intermetallic NiAu (space group Pm3̄m, no. 221) was studied in BEEF-vdW, where its cell volume per atom equals 14.7 Å³ per atom.
TaNi2B4 (space group Immm) was studied in HSE06, where its cell volume per atom equals 8.5 Å³ per atom.
the calcium cobalt oxide CaCo₂O₃ (space group Cmmm, no. 65) was studied in r²SCAN, where its cell volume per atom equals 11.8 Å³ per atom.
Co3Pt4Cu5 (space group P3m1) (+0.75% uniaxial strain along [11-20]) was studied in PET-OMat-S (machine-learned potential), where its cell volume per atom equals 13.2 Å³ per atom.
Within SOGGA, hexagonal InGaO3 (space group P63/mmc) is found to have a cell volume per atom of 11.5 Å³ per atom. Experiment gives it a volume of 11.42 Å³/atom (diffraction).
Within BEEF-vdW, Rb₂GeSb₂ (space group Ibam, no. 72) is found to have a cell volume per atom of 42.8 Å³ per atom.
Au₂Ga₂S₃Te (space group C2, no. 5) was studied in r²SCAN, where its cell volume per atom equals 23.5 Å³ per atom.
intermetallic Ta₂AuAg (space group Pmma, no. 51) was studied in r²SCAN, where its cell volume per atom equals 17.6 Å³ per atom.
Within r2SCAN+rVV10, Pb₂H₇NS (space group Cc, no. 9) is found to have a cell volume per atom of 14.5 Å³ per atom.
C15 ZrFe2 (space group Fd-3m) was studied in r²SCAN, where its cell volume per atom equals 14.9 Å³ per atom. When it is measured, the volume is 14.83 Å³/atom (diffraction).
the hafnium tantalum selenide Hf₂TaSe₆ (space group R3̄, no. 148) (-0.8% biaxial strain in the (0001) plane) was studied in r2SCAN+D3(BJ), where its cell volume per atom equals 23.6 Å³ per atom.
Within r²SCAN, SnPbGe₄Si₁₀ (space group Amm2, no. 38) (+1.5% biaxial strain in the (010) plane) is found to have a cell volume per atom of 23.0 Å³ per atom.
Sr2CaMgCu4As4 (space group C2/m) was studied in PBEsol, where its cell volume per atom equals 19.7 Å³ per atom.
C₂₀H₁₄N₄ (space group P1̄, no. 2) (at 3 GPa) was studied in r2SCAN+D3(BJ), where its cell volume per atom equals 8.3 Å³ per atom.
C₁₈H₁₂F₄ (space group P1̄, no. 2) (-2% uniaxial strain along [010]) was studied in rVV10, where its cell volume per atom equals 9.9 Å³ per atom. When unstrained C18H12F4 (P-1) is measured, the volume is 10.41 Å³/atom (183 K, diffraction).
Within MS0, intermetallic SrAg₂Ga₃ (space group P6/mmm, no. 191) is found to have a cell volume per atom of 20.1 Å³ per atom.